Simulation summary

Task: estimate the PBEsol result for cubic Zn2FeH6 (Fm-3m).
Answer: νH 0.357, isotropic aggregate VP 5.337 km s⁻¹, polycrystalline transverse sound velocity 2.515 km s⁻¹ and elastic-constant Debye temperature TD 451.0 K

Q: What does HSE06 give for cubic CdSiF6 (Fm-3m)?
A: The νH is 0.350.

As measured, RbI (Fm-3m) has a Poisson's ratio of 0.304 (rock salt, 295 K, Hill average of measured single-crystal constants, ultrasonic pulse), a longitudinal speed of sound of 2.231 km/s (NaCl structure, polycrystal, derived from elastic constants and density, VRH average), a transverse speed of sound of 1.198 km/s (298 K) and a Debye temperature of 103 K.
Q: What does PBEsol give for rock-salt RbI?
A: The νH is 0.294, the isotropic aggregate VP is 2.236 km s⁻¹, the polycrystalline transverse sound velocity is 1.208 km s⁻¹ and the elastic-constant Debye temperature TD is 110.0 K.

Q: What does PBEsol give for orthorhombic WMoSiN (Pmm2)?
A: The νH is 0.336, the isotropic aggregate VP is 6.148 km s⁻¹, the polycrystalline transverse sound velocity is 3.053 km s⁻¹ and the elastic-constant Debye temperature TD is 438.5 K.

Task: estimate the PBEsol result for cubic LiZrRhPb (F-43m).
Answer: νH 0.299, isotropic aggregate VP 4.543 km s⁻¹, polycrystalline transverse sound velocity 2.432 km s⁻¹ and elastic-constant Debye temperature TD 314.4 K

Experiment gives IrGe (Pnma) a Debye temperature of 160 K (polycrystal, calorimetric, T^3 term of normal-state low-temperature heat capacity).
Q: What does HISS give for IrGe (P213)?
A: The νH is 0.380, the isotropic aggregate VP is 4.701 km s⁻¹, the polycrystalline transverse sound velocity is 2.072 km s⁻¹ and the elastic-constant Debye temperature TD is 288.2 K.

Q: What does LDA give for B1 RbH?
A: The νH is 0.223, the isotropic aggregate VP is 3.099 km s⁻¹, the polycrystalline transverse sound velocity is 1.851 km s⁻¹ and the elastic-constant Debye temperature TD is 210.6 K.

Q: What does GAM give for ZrV4Mo (F-43m)?
A: The νH is 0.412, the isotropic aggregate VP is 5.545 km s⁻¹, the polycrystalline transverse sound velocity is 2.143 km s⁻¹ and the elastic-constant Debye temperature TD is 290.0 K.

Task: estimate the PBEsol result for cubic ordered Ta0.5Nb0.5Co3 (Fm-3m).
Answer: νH 0.263, isotropic aggregate VP 6.456 km s⁻¹, polycrystalline transverse sound velocity 3.663 km s⁻¹ and elastic-constant Debye temperature TD 536.4 K

Task: estimate the PBEsol result for ScIrCu6 (Fm-3m).
Answer: νH 0.379

Task: estimate the r2SCAN result for cubic Ti3SnC (Pm-3m).
Answer: νH 0.436, isotropic aggregate VP 5.574 km s⁻¹, polycrystalline transverse sound velocity 1.873 km s⁻¹ and elastic-constant Debye temperature TD 256.2 K

Task: estimate the PBEsol result for trigonal Co3NiCu8 (P-3m1).
Answer: νH 0.321, isotropic aggregate VP 5.569 km s⁻¹, polycrystalline transverse sound velocity 2.857 km s⁻¹ and elastic-constant Debye temperature TD 428.7 K

Task: estimate the WC result for In4LaY (F-43m).
Answer: νH 0.283, isotropic aggregate VP 3.844 km s⁻¹, polycrystalline transverse sound velocity 2.116 km s⁻¹ and elastic-constant Debye temperature TD 238.2 K

Q: What does PBEsol give for cubic YAu5 (F-43m)?
A: The νH is 0.382, the isotropic aggregate VP is 3.519 km s⁻¹, the polycrystalline transverse sound velocity is 1.540 km s⁻¹ and the elastic-constant Debye temperature TD is 194.3 K.

Task: estimate the PBEsol result for cubic LiScAuTl (F-43m).
Answer: νH 0.296, isotropic aggregate VP 3.708 km s⁻¹, polycrystalline transverse sound velocity 1.995 km s⁻¹ and elastic-constant Debye temperature TD 252.9 K

Q: What does PBEsol give for Rb2NaIrO6 (Fm-3m)?
A: The νH is 0.257, the isotropic aggregate VP is 3.884 km s⁻¹, the polycrystalline transverse sound velocity is 2.221 km s⁻¹ and the elastic-constant Debye temperature TD is 298.2 K.

Task: estimate the HSE06 result for MgHfCu4 (F-43m).
Answer: νH 0.285, isotropic aggregate VP 4.724 km s⁻¹, polycrystalline transverse sound velocity 2.591 km s⁻¹ and elastic-constant Debye temperature TD 352.2 K

Q: What does MACE-MPA-0 (machine-learned potential) give for cubic double perovskite Sr2MnTeO6 (remark: not the ground state)?
A: The νH is 0.284, the isotropic aggregate VP is 5.996 km s⁻¹, the polycrystalline transverse sound velocity is 3.295 km s⁻¹ and the elastic-constant Debye temperature TD is 456.6 K.

Task: estimate the r2SCAN result for cubic Ba2Ge (Fm-3m).
Answer: νH 0.281, isotropic aggregate VP 2.889 km s⁻¹, polycrystalline transverse sound velocity 1.595 km s⁻¹ and elastic-constant Debye temperature TD 151.2 K

Task: estimate the LDA result for SrZrF6 (Fm-3m).
Answer: νH 0.352

Task: estimate the PBEsol result for orthorhombic SrCaZnGa (Amm2).
Answer: νH 0.269, isotropic aggregate VP 3.673 km s⁻¹, polycrystalline transverse sound velocity 2.064 km s⁻¹ and elastic-constant Debye temperature TD 227.0 K

Q: What does PBEsol give for PtAgCu2 (Cmmm)?
A: The νH is 0.357, the isotropic aggregate VP is 4.452 km s⁻¹, the polycrystalline transverse sound velocity is 2.101 km s⁻¹ and the elastic-constant Debye temperature TD is 295.4 K.

Task: estimate the PBEsol result for Pt2CdZn (Pmmm).
Answer: νH 0.361, isotropic aggregate VP 4.081 km s⁻¹, polycrystalline transverse sound velocity 1.905 km s⁻¹ and elastic-constant Debye temperature TD 257.0 K

Q: What does PBEsol give for cubic AlTaO4 (F-43m)?
A: The νH is 0.400, the isotropic aggregate VP is 6.360 km s⁻¹, the polycrystalline transverse sound velocity is 2.596 km s⁻¹ and the elastic-constant Debye temperature TD is 304.1 K.

Q: What does PBEsol give for Mg2PtCu (Fm-3m)?
A: The νH is 0.355.

Task: estimate the PBEsol result for Sr2MgAu (Amm2).
Answer: νH 0.329, isotropic aggregate VP 2.907 km s⁻¹, polycrystalline transverse sound velocity 1.466 km s⁻¹ and elastic-constant Debye temperature TD 153.7 K

Task: estimate the PBEsol result for orthorhombic LaPtC2 (Amm2).
Answer: νH 0.279, isotropic aggregate VP 5.089 km s⁻¹, polycrystalline transverse sound velocity 2.816 km s⁻¹ and elastic-constant Debye temperature TD 377.5 K

Q: What does PBEsol give for orthorhombic Fe2BC (Amm2)?
A: The νH is 0.331, the isotropic aggregate VP is 7.977 km s⁻¹, the polycrystalline transverse sound velocity is 4.009 km s⁻¹ and the elastic-constant Debye temperature TD is 683.4 K.

Q: What does PBEsol give for cubic Ir7Ga (Fm-3m)?
A: The νH is 0.268, the isotropic aggregate VP is 5.381 km s⁻¹, the polycrystalline transverse sound velocity is 3.031 km s⁻¹ and the elastic-constant Debye temperature TD is 416.2 K.

Task: estimate the PBEsol result for orthorhombic HfMoB2 (Amm2).
Answer: νH 0.195, isotropic aggregate VP 6.936 km s⁻¹, polycrystalline transverse sound velocity 4.268 km s⁻¹ and elastic-constant Debye temperature TD 626.2 K

Task: estimate the vdW-DF3-opt1 result for cubic MgRh3B (Pm-3m).
Answer: νH 0.276, isotropic aggregate VP 6.247 km s⁻¹, polycrystalline transverse sound velocity 3.477 km s⁻¹ and elastic-constant Debye temperature TD 484.5 K

Task: estimate the PBEsol result for orthorhombic Ba2SrSc (Pmmm).
Answer: νH 0.228, isotropic aggregate VP 2.707 km s⁻¹, polycrystalline transverse sound velocity 1.608 km s⁻¹ and elastic-constant Debye temperature TD 150.8 K